Calculated properties

SrPbHf2O6 (P4/mmm) by DFT-PBEsol → elastic constant C33 355.2 GPa, elastic constant C44 74.70 GPa, Poisson's ratio (Hill average) 0.268, longitudinal speed of sound in a polycrystal 5.801 km/s, transverse speed of sound in a polycrystal 3.268 km/s, elastic Debye temperature 450.1 K
SnSSe (Cm) by PBE+D3(BJ) → lattice constant a 13.00 Å, lattice constant b 7.506 Å, lattice constant c 5.921 Å, density 5.282 g/cm³, mean distance to the nearest neighbour 2.638 Å, β of the conventional cell 90.29 °
ZrTiSi2 (Pmmm), external pressure of 16 GPa by DFT-r2SCAN → density of states within about 0.2 eV of the Fermi level 0.426 states/eV per atom, mean Fermi velocity 5.841 10⁵ m/s
corundum-type gallium oxide, uniaxial strain ∥ [0001]: -1% by GFN1-xTB (tight binding) → volume 10.4 Å³ per atom [observed: unstrained Ga2O3 (C2/m): volume = 10.44 Å³/atom (273 K, diffraction)]
RuNiGe2 (P21), (010) in-plane biaxial strain of +0.5% by DFT-r2SCAN → density of states at the Fermi level 0.135 states/eV per atom
cubic barium titanate, (001) in-plane biaxial strain of +3% by DFT-PBE → hole mass (harmonic mean over directions) 1.215 m_e, energy relative to the unstrained cell 20.21 meV/atom, mean in-plane stress, positive in tension 7.996 GPa
NiCu2Li (P4/mmm), lattice parameters set to NiCu2Zn values by DFT (LDA) (remark: without LO-TO splitting) → top optical phonon 438 cm⁻¹
Co3Ge2 (P-6m2) by DFT-PBEsol → volume 12.5 Å³ per atom